{"compound": "KSnGeH", "space_group": "P3m1", "method": "r2SCAN", "E_form [eV/atom]": -0.20}
{"compound": "ScGa2Al3", "space_group": "P4/mmm", "method": "r2SCAN", "E_form [eV/atom]": -0.26}
{"compound": "LiInCl4", "space_group": "P2/c", "method": "r2SCAN+rVV10", "E_form [eV/atom]": -1.66}
{"compound": "K2MoO3(TeO3)", "space_group": "R3m", "method": "r2SCAN", "E_form [eV/atom]": -1.85}
{"compound": "SmOCl", "space_group": "R-3m", "method": "r2SCAN+rVV10", "E_form [eV/atom]": -3.45, "measured": "SmOCl (P4/nmm): formation enthalpy -994.9 kJ/mol (powder, average of published experimental values)"}
{"compound": "RbNa3Mg4F12", "space_group": "R32", "method": "r2SCAN", "E_form [eV/atom]": -3.49}
{"compound": "Mg2BC", "space_group": "P63/mmc", "method": "r2SCAN+rVV10", "E_form [eV/atom]": 0.05}
{"compound": "Tl4ZrS4", "space_group": "P21/c", "method": "r2SCAN+rVV10", "E_form [eV/atom]": -0.87}
{"compound": "ZrGeTe3Se", "space_group": "Pnma", "method": "r2SCAN+rVV10", "E_form [eV/atom]": -0.67}
{"compound": "TlF", "space_group": "Cmcm", "method": "r2SCAN+rVV10", "E_form [eV/atom]": -1.87, "measured": "TlF (orthorhombic, Pbcm): formation enthalpy -327 kJ/mol (298 K)"}
{"compound": "NaCl-type SnSe", "method": "r2SCAN+rVV10", "E_form [eV/atom]": -0.44, "measured": "SnSe (Pnma): formation enthalpy -88.7 kJ/mol (298.15 K)"}
{"compound": "CaTe3", "space_group": "P21/m", "method": "optB86b-vdW", "E_form [eV/atom]": -0.73}
{"compound": "LiBO2", "space_group": "Cmc21", "method": "r2SCAN", "E_form [eV/atom]": -2.53, "measured": "LiBO2 (P21/c): formation enthalpy -246.7 kcal/mol (298 K)"}
{"compound": "Cs3SbBr6", "space_group": "Fm-3m", "method": "PBE", "E_form [eV/atom]": -1.34}
{"compound": "CaLaN2H", "space_group": "R3m", "method": "PBEsol", "E_form [eV/atom]": -1.04}
{"compound": "Be(CN)2", "space_group": "P-43m", "method": "r2SCAN", "E_form [eV/atom]": -0.14}
{"compound": "Sr3Ag4I", "space_group": "R-3m", "method": "r2SCAN+rVV10", "E_form [eV/atom]": -0.56}
{"compound": "Sc3TiS4", "space_group": "Pm-3m", "method": "r2SCAN", "E_form [eV/atom]": -1.96}
{"compound": "NdAsTe", "space_group": "Pnma", "method": "r2SCAN+rVV10", "E_form [eV/atom]": -1.45}
{"compound": "PbIBr", "space_group": "Pmn21", "method": "rev-vdW-DF2", "E_form [eV/atom]": -0.74}
{"compound": "YAuSiH", "space_group": "P-3m1", "method": "r2SCAN", "E_form [eV/atom]": -0.70}
{"compound": "YGe2", "space_group": "Cmmm", "method": "r2SCAN", "E_form [eV/atom]": -0.61}
{"compound": "Sr5PdCd4", "space_group": "P4/m", "method": "PBEsol", "E_form [eV/atom]": -0.34}
{"compound": "Sb2Se3", "space_group": "R3m", "method": "rev-vdW-DF2", "E_form [eV/atom]": -0.23, "measured": "Sb2Se3 (Pnma): formation enthalpy -128.7 kJ/mol, or -0.26678 eV/atom (298.15 K)"}